DFT results

InGaZnO4 (R3m), (11-20) surface, 6.6 Å film; TPSS; electron affinity (EA): 4.5 eV
ε-Ag3Sn (Pmmn), (100) surface, 4.9 Å film; GGA-PBE; work function: 4.4 eV
ordered MoS1.5Te0.5 (Cm, #8), sheet, 1 ML; GLLB-SC; directional harmonic mean hole mass ⟨1/mh*⟩⁻¹: 2.023 mₑ
B4N3P (P3m1, #156), (11-20) surface, 5.4 Å thin film; LDA; VBM depth below vacuum: 5.2 eV
hexagonal ReB2, P on the B site (PB), sublattice concentration 1/16; GGA-PBE (remark: doubtful); substitution energy E_sub: 1.5 eV
SbSeBr (Pnma, #62); GGA-PBEsol; a: 8.141 Å; unit-cell edge length b: 3.979 Å; lattice constant c: 10.49 Å; vs experimental value: SbSeBr (Pnma): a = 8.321, b = 4.017, c = 10.23 Å (film, X-ray diffraction, on the paper's own axes)
Cd2HgSe3 (P3m1), neutral Cd vacancy (site 2 of 2), 24-atom cell; PBE+D3(BJ) (remark: doubtful); total spin magnetic moment of the cell: 0.262 μB; largest atomic spin magnetic moment: 0.036 μB
Sc2O3 (R-3c, #167), (0001) surface, 9.4 Å thin film; LDA (remark: doubtful: it includes the strain energy of another functional's geometry); surface energy: 1.4 J m⁻²
CdCl2 (P-4m2, #115), sheet, 1 ML; r²SCAN+D3(BJ); VBM depth below vacuum: 8.3 eV
LiBiO3 (R-3c, #167), (11-20) surface, 8.1 Å thin film; GGA-PBEsol; VBM depth below vacuum: 7.2 eV
ordered SnS1.25Te0.25Se0.5, sheet; GGA-PBE (remark: doubtful); density of states N(E) averaged over approximately EF ± 0.4 eV: 0.103 states/eV per atom
YAl2N3 (P21/m, #11), (1 0 0) surface, 16.7 Å thin film; AM05; electron affinity (EA): 2.3 eV
ordered Hg0.125Zn0.875Te (Pm, #6); GGA-PBEsol; a: 7.503 Å; unit-cell edge length b: 4.332 Å; lattice constant c: 14.37 Å; β (conventional cell): 100.0 °
ZrCl3 (P63/mcm, #193), Hf on the Zr site (HfZr), 16.7% Hf-doped, under +1.6% (0001) epitaxial strain; rev-vdW-DF2; a: 6.468 Å; lattice constant c: 5.999 Å; mean dopant–neighbour distance over the 6 closest atoms: 2.512 Å; atomic volume change ΔΩ/Ω0: -0.357 %
ordered Sn0.5Si0.5C (R3m, #160); PET-MAD-S 1.6 (machine-learned potential); average volume per atom: 13 Å³ per atom
rhombohedral KNbO3, Ru on the Nb site (RuNb), sublattice concentration 1/7; MACE-MPA-0 (machine-learned potential); substitution energy E_sub: 6.6 eV
K2MnV2O7 (P-421m), neutral V vacancy, 24-atom cell; HSE06; calculated maximum gap around the Fermi energy: 1.569 eV; calculated HOMO-LUMO energy gap ΔEHL: 0.000 eV; total spin magnetic moment of the cell: 9 μB; largest atomic spin magnetic moment: 4.133 μB
R-Nb2O5 (C2/m), (100) surface, 6.4 Å film; HSE06@PBE; calculated smallest valence-to-conduction band gap at the same k-point: 4.920 eV; vs experimental value: bulk Nb2O5 (orthorhombic, Pbam): band gap 3.5 eV
orthorhombic PdSi, (0 0 1) surface, 12.2 Å thin film; GGA-PBE (remark: doubtful: it includes the strain energy of another functional's geometry); surface energy: 1.5 J m⁻²
LiSrSb (Pnma, #62), Te on the Sb site (TeSb), sublattice concentration 1/8; PBE+D3 (remark: doubtful: it includes the strain energy of another functional's geometry); substitution energy E_sub: -0.1 eV
beta-HgS (F-43m, #216), (1 1 0) surface, 8.3 Å thin film; GGA-PBEsol; VBM depth below vacuum: 5.5 eV; vs experimental value: HgS (phase not stated): ionisation energy 5.9 eV (photoelectric threshold)
TiWTa2Ge4Si4 (C222); GGA-PBE; density of states N(E) averaged over approximately EF ± 0.4 eV: 0.358 states/eV per atom
ordered Sc4.5Al4.5SN8 (P31m, #157), large pair separation; LAK (remark: doubtful: it includes the strain energy of another functional's geometry); defect–defect interaction energy (negative if attractive): -0.105 eV
Pb2Al3GaO8 (P1); LDA; enthalpy of mixing ΔH_mix from the Ama2 end members PbGa2O4 and PbAl2O4: 3.339 meV atom⁻¹